First-principles data

| Formula | Space group | Case | Functional | Remark | Result | experimental value |
|---|---|---|---|---|---|---|
| HgPbO3 | R32 | -2% (0001) biaxial strain | PBEsol | - | theoretical band gap Eg 0.0 eV | - |
| CrMoN2 | P3m1 | -3% uniaxial strain parallel to [1-100] | PET-OMat-S (machine-learned potential) | - | strain energy per atom 9.575 meV/atom; uniaxial stress (tension positive) -12.47 GPa | - |
| Ce3Sn | Pm-3m | - | r2SCAN | doubtful | cell volume per atom 29 Å³/atom | volume = 29.90 Å³/atom (diffraction) |
| YCd4PO4 | P4/mmm | +0.8% biaxial strain in the (001) plane | CHGNet 0.3.0 (machine-learned potential) | - | strain energy per atom 1.260 meV/atom; direction-averaged in-plane stress σip (positive for tension) 1.495 GPa | - |